At the DFT-PBEsol level, Ni2BaSb2 in #139 (wavelength: 633, thickness: 10) shows a lowest plasma energy Ep over electric-field directions of 4.08 eV, a plasma frequency anisotropy ωp,mid/ωp,max along the principal axes of 0.91, a reflectance (633 nm) of 51 %, a −Re(ε)/Im(ε) at a wavelength of 633 nm of 0.16, a L* value of 67 and a colour coordinate a* of 10. According to anisotropic Eliashberg theory in PBEsol, TiIn in P4/mmm has a superconducting transition temperature from anisotropic Eliashberg theory of 0.0 K. At the DFT-r2SCAN level, ScLi3As2 in #164 shows a V/N of 16 Å³ per atom. At the r²SCAN+rVV10 level, HgPb4Te5 in #156 shows a D_calc of 7.96 g/cc, a decomposition energy ΔEd (compound minus competing phases) of 25 meV/atom and a cohesive energy of the solid of 2.97 eV/atom. According to DFT-r2SCAN, CaTl2Pb in P3121 has a net spin moment of 0.0 μB/atom. According to r²SCAN+D4, NbHgO3 in #2 has a net spin moment of 0.0 μB/atom. At the DFT-r2SCAN level, GaCuGe2P4 in #111 shows a computed smallest valence-to-conduction band separation at the same k-point of 0.42 eV. According to DFT-r2SCAN, LaBiSb in Cmcm has a net spin moment of 0.0 μB/atom. According to DFT-r2SCAN, C2H in R-3m has an effective mass of electrons of 0.38 m₀. According to r²SCAN+rVV10 with independent particles and r²SCAN+rVV10's gap, where absorption reaches 1 per μm, Cd2SeBr2 in #166 (remark: by direct transitions alone, 0.36 eV above the indirect gap) has a photon energy at α = 1 × 10⁴ cm⁻¹ of 2.05 eV. At the DFT-HSE06 level, K2NiTe2 in Immm shows a computed band gap Eg of 1.3 eV. According to DFT-r2SCAN, RhTlCs2F6 in #225 has a D_calc of 5.81 g/cc, a decomposition energy ΔEd (compound minus competing phases) of -41 meV/atom and a cohesive energy of the solid of 3.83 eV/atom. At the r²SCAN+rVV10 level, Y2AsO4N3 in #2 shows a D_calc of 4.11 g/cc, a decomposition energy ΔEd (compound minus competing phases) of 122 meV/atom and a cohesive energy of the solid of 5.86 eV/atom. At the r²SCAN+rVV10 level, Ba4N7 in #2 shows a D_calc of 4.96 g/cc, a cohesive energy of the solid of 4.54 eV/atom and a DOS at EF of 0.172 per eV per atom. At the DFT (LDA) level, PdAs6P in #221 shows an enthalpy of formation of 0.0 eV/atom. At the r²SCAN+D4 level, CuBr-IV in #129 shows an enthalpy of formation of -0.3 eV/atom. When CuBr (cubic, F-43m) is measured, the formation enthalpy is -105 kJ/mol. At the r²SCAN+rVV10 level, Al2MgSe2S2 in #166 shows a D_calc of 3.18 g/cc, a decomposition energy ΔEd (compound minus competing phases) of 2 meV/atom and a cohesive energy of the solid of 4.26 eV/atom. According to Slack's formula on PBEsol's elastic constants, La2CoGaO6 in R-3 has a Slack-model lattice thermal conductivity κL at 300 K of 1.9 W/mK. At the DFT-r2SCAN level, Al2Pd2Ba in #139 shows a net spin moment of 0.0 μB/atom. At the DFT-r2SCAN level, CsInTe2 in I4/mcm shows a high-frequency dielectric constant of 6.07. According to DFT-r2SCAN, KPt3C7N7 in #5 has a V/N of 19 Å³ per atom. According to DFT-r2SCAN, ScB12 in Fm-3m has a net transport spin polarization along the majority-spin direction of 0.0 %, a minimum plasma energy ħω_p over all directions of 5.20 eV, a maximum plasma frequency over all directions of 5.20 eV, a product of bulk resistivity and electron mean free path of 18.2 10⁻¹⁶ Ω m², a ρ0λ along the optimal transport axis of 18.2 10⁻¹⁶ Ω m² and a product of bulk resistivity and mean free path along the least favourable axis of 18.2 10⁻¹⁶ Ω m². According to r²SCAN+rVV10, averaged at 300 K, Bi2Sr4O in #139 has an average hole effective mass of 0.41 m₀. According to DFT-HSE06, In2GeI4 in #55 has a computed smallest valence-to-conduction band separation at the same k-point of 2.44 eV. According to r²SCAN+rVV10, NbSe3 in #11 has an enthalpy of formation of -0.8 eV/atom. At the DFT-r2SCAN level, SnZr2Sc in #63 shows a net spin moment of 0.0 μB/atom. At the DFT-HSE06 level, LuGeF7 in #19 shows a computed band gap Eg of 8.3 eV. According to Boltzmann equation in PET-OMat, on a structure that the potential relaxed and DFT didn't, Ba3IrC3N3 in #176 (temperature: 300) has a κC/(κP + κC) at 300 K (phonon BTE, ML potential) of 8 %, a four-phonon scattering fraction for heat-carrying phonons at 300 K (BTE, MLIP) of 16 % and a κ-weighted median phonon MFP (MLIP, BTE, 300 K) of 27.3 nm. According to DFT-r2SCAN, ordered Na0.5Li0.5NO3 in #7 has a V/N of 11 Å³ per atom. At the r²SCAN+rVV10 level, AlNa3F6 in #225 shows a V/N of 12 Å³ per atom. Experiment gives AlNa3F6 (P21/c) a volume of 11.72 Å³/atom (diffraction). At the r²SCAN, from the Fermi surface level, Rh2FeNb in #123 shows an average plasma frequency ωp of 4.75 eV. At the r²SCAN+rVV10 level, cubic InAgCs2Cl6 shows a D_calc of 4.11 g/cc, a decomposition energy ΔEd (compound minus competing phases) of -22 meV/atom and a cohesive energy of the solid of 3.28 eV/atom.